Simulation summary

- orthorhombic Ag$_4$Al [Immm], at the lattice parameters of Mg$_4$Al: PBEsol (remark: without LO-TO splitting) maximum zone-center phonon frequency (no LO-TO splitting) 65 cm^-1
- orthorhombic Sr$_2$AuGe [Amm2]: PET-OMAD-S (machine-learned potential) (remark: without LO-TO splitting) maximum zone-center phonon frequency (no LO-TO splitting) 178 cm^-1
- orthorhombic HfSn$_3$O$_8$ [Pmmm]: r2SCAN (remark: without LO-TO splitting) maximum zone-center phonon frequency (no LO-TO splitting) 785 cm^-1
- ScNi5 [F-43m]: r2SCAN (remark: without LO-TO splitting) maximum zone-center phonon frequency (no LO-TO splitting) 403 cm^-1
- hexagonal CsScS$_2$ [P6$_3$/mmc]: PBEsol (remark: without LO-TO splitting) maximum zone-center phonon frequency (no LO-TO splitting) 356 cm^-1
- TbCuP2 [I-4m2]: PET-OMat-S (machine-learned potential) (remark: without LO-TO splitting) maximum zone-center phonon frequency (no LO-TO splitting) 410 cm^-1
- tetragonal VNi [P4/mmm]: LDA (remark: without LO-TO splitting) maximum zone-center phonon frequency (no LO-TO splitting) 291 cm^-1
- rhombohedral ordered Ge$_{1.5}$Sn$_{1.5}$C [R3m]: r2SCAN (remark: without LO-TO splitting) maximum zone-center phonon frequency (no LO-TO splitting) 740 cm^-1
- ilmenite-type nickel titanium trioxide: PET-OMat-S (machine-learned potential) (remark: not the ground state; without LO-TO splitting) maximum zone-center phonon frequency (no LO-TO splitting) 682 cm^-1; vs experiment: highest zone-centre phonon = 705 cm⁻¹ (powder, Raman spectroscopy)
- rhombohedral NiZnSn$_2$O$_6$ [R3]: r2SCAN (remark: without LO-TO splitting) maximum zone-center phonon frequency (no LO-TO splitting) 627 cm^-1
- trigonal Ba$_2$ZnH$_6$ [P-3m1]: SevenNet-0 (machine-learned potential) (remark: without LO-TO splitting) maximum zone-center phonon frequency (no LO-TO splitting) 1148 cm^-1
- InAl3SbAs3 [P3m1]: HSE06 (remark: without LO-TO splitting) maximum zone-center phonon frequency (no LO-TO splitting) 376 cm^-1
- Pt3SSe2Te3 [P3m1], +3% uniaxial strain along [1-100], other dimensions held: r²SCAN+D3(BJ) (remark: without LO-TO splitting) maximum zone-center phonon frequency (no LO-TO splitting) 274 cm^-1
- orthorhombic ordered In$_{0.4}$Ga$_{0.6}$As [Imm2]: r2SCAN (remark: without LO-TO splitting) maximum zone-center phonon frequency (no LO-TO splitting) 259 cm^-1; vs experiment: In0.4Ga0.6As (alloy, F-43m): highest zone-centre phonon = 260 cm⁻¹ (far-infrared reflectivity)
- tetragonal Mg$_2$La$_2$Pd [I4/mmm], at the lattice parameters of Mg$_2$Sc$_2$Pd: PET-OMAD-S (machine-learned potential) (remark: without LO-TO splitting) maximum zone-center phonon frequency (no LO-TO splitting) 311 cm^-1
- monoclinic V$_3$Ru$_2$Ir [C2/m], at the lattice parameters of V$_3$Co$_2$Ir: PET-OMat-S (machine-learned potential) (remark: without LO-TO splitting) maximum zone-center phonon frequency (no LO-TO splitting) 314 cm^-1
- orthorhombic Ga$_3$BP$_3$Sb [Amm2]: MACE-MPA-0 (machine-learned potential) (remark: without LO-TO splitting) maximum zone-center phonon frequency (no LO-TO splitting) 431 cm^-1
- trigonal HfTiSe$_2$Te$_2$ [P-3m1]: optB88-vdW (remark: without LO-TO splitting) maximum zone-center phonon frequency (no LO-TO splitting) 255 cm^-1
- LaIr2 [Fd-3m]: SevenNet-0 (machine-learned potential) (remark: without LO-TO splitting) maximum zone-center phonon frequency (no LO-TO splitting) 127 cm^-1
- trigonal RbYS$_2$ [P-3m1]: PBEsol (remark: without LO-TO splitting) maximum zone-center phonon frequency (no LO-TO splitting) 269 cm^-1
- AgSn2 [Fm-3m]: PBEsol (remark: without LO-TO splitting) maximum zone-center phonon frequency (no LO-TO splitting) 120 cm^-1
- O1-nickel(IV) oxide, uniaxial strain ε = +1.6% along [1-100]: LDA (remark: doubtful: it relaxed to a cell whose proportions differ from the given one's by over 8%; without LO-TO splitting) maximum zone-center phonon frequency (no LO-TO splitting) 656 cm^-1
- hexagonal NbZn$_2$ [P6/mmm]: WC (remark: without LO-TO splitting) maximum zone-center phonon frequency (no LO-TO splitting) 276 cm^-1
- BaPbSO6 [P312]: HSE06 (remark: without LO-TO splitting) maximum zone-center phonon frequency (no LO-TO splitting) 744 cm^-1
- orthorhombic BaCaMo$_4$O$_8$ [Amm2], uniaxial strain ε = +3.6% along [001]: PET-OMat-S (machine-learned potential) (remark: doubtful: it relaxed to a cell whose proportions differ from the given one's by over 8%; without LO-TO splitting) maximum zone-center phonon frequency (no LO-TO splitting) 579 cm^-1
- YInN2 [I41/amd]: PET-OMAD-S (machine-learned potential) (remark: without LO-TO splitting) maximum zone-center phonon frequency (no LO-TO splitting) 499 cm^-1
- orthorhombic ditantalum pentoxide [Cmmm], +1.6% (010) biaxial strain: PBEsol (remark: without LO-TO splitting) maximum zone-center phonon frequency (no LO-TO splitting) 844 cm^-1
- hexagonal ordered Si$_{0.5}$Ge$_{0.5}$ [P6$_3$mc], -0.5% (10-10) biaxial strain: LDA (remark: without LO-TO splitting) maximum zone-center phonon frequency (no LO-TO splitting) 419 cm^-1; vs experiment: Si0.5Ge0.5 (diamond-type random alloy, Fd-3m): highest zone-centre phonon = 490 cm⁻¹ (film, 300 K, Raman scattering)
- orthorhombic Sc$_2$ZrRu$_3$Si$_3$ [Amm2]: PBEsol (remark: without LO-TO splitting) maximum zone-center phonon frequency (no LO-TO splitting) 408 cm^-1
- tetragonal ordered Ba$_{0.8}$Sr$_{0.2}$O [I4/m]: r2SCAN (remark: without LO-TO splitting) maximum zone-center phonon frequency (no LO-TO splitting) 309 cm^-1
- Ga3SbAs2 [I-4m2]: LDA (remark: without LO-TO splitting) maximum zone-center phonon frequency (no LO-TO splitting) 260 cm^-1
- rhombohedral KPt$_2$Se$_3$ [R-3m], at the lattice parameters of RbPt$_2$Se$_3$: PBEsol (remark: without LO-TO splitting) maximum zone-center phonon frequency (no LO-TO splitting) 228 cm^-1